First-principles data

r2SCAN+rVV10 run on PbBrF (P4/nmm) finished: lattice constant a = 4.170 Å, lattice constant c = 7.556 Å; vs experiment: a = 4.188, c = 7.605 Å (tetragonal)
LDA run on Pt (Fm-3m) finished: volume = 14.8 Å³/atom; vs experiment: volume 15.09 Å³/atom (diffraction)
r2SCANh, Reuss's bound, as under hydrostatic pressure run on copper(I) chromite (No. 166) finished: bulk modulus = 166 GPa; vs experiment: bulk modulus 156.7 GPa (powder, high-pressure X-ray diffraction)
LAK run on In2S6Zn3 (No. 156) finished: lattice constant a = 3.930 Å, lattice constant c = 18.433 Å; vs experiment: a = 3.87, c = 18.9 Å (X-ray diffraction)
r2SCAN+D4 run on hexagonal lanthanum oxysulphide finished: volume = 19.7 Å³/atom; vs experiment: volume 19.70 Å³/atom (diffraction)
HSE06 run on Zr5Sn3 (P63/mcm) finished: volume = 22.5 Å³/atom
HSE06+D3 run on Ba5Ta4O15 (P-3m1) (remark: of the electrons alone, at long wavelengths) finished: refractive index = 2.06, birefringence = 0.100
PBE+U run on pyrite iron disulphide (remark: in its own antiferromagnetic order) finished: net magnetic moment = 0.00 μB/atom
PBEsol run on thorium oxide sulfide (No. 129) finished: formation energy = -3.11 eV/atom
revPBE+D3 run on antifluorite dimagnesium plumbide finished: longitudinal speed of sound = 3.78 km/s, transverse speed of sound = 2.24 km/s, Debye temperature = 249 K; vs experiment: Debye temperature 274 K
PBEsol run on cobalt monoboride (No. 62) finished: calculated band gap = 0.00 eV; vs experiment: band gap 0 eV (a metal, no gap)
PBE0 run on type-a potassium copper trifluoride finished: volume = 13.8 Å³/atom; vs experiment: volume 13.49 Å³/atom (diffraction)
vdW-DF2 run on AlB2-type MnB2 (P6/mmm) finished: lattice constant a = 3.001 Å, lattice constant c = 3.090 Å; vs experiment: a = 3.007, c = 3.037 Å (AlB2 type)
r2SCAN+D3 run on chalcopyrite copper gallium selenide finished: volume = 21.4 Å³/atom; vs experiment: volume 21.76 Å³/atom (293 K, diffraction)
AFQMC run on α-SnS (Pnma), on the r2SCAN+rVV10 structure finished: cohesive energy = 3.77 eV per atom; vs experiment: cohesive energy 682 kJ/mol (heats of formation)
HSE06 with spin-orbit coupling run on tetragonal Br5CsPb2, structure relaxed with r2SCAN+rVV10 finished: calculated least direct gap = 3.48 eV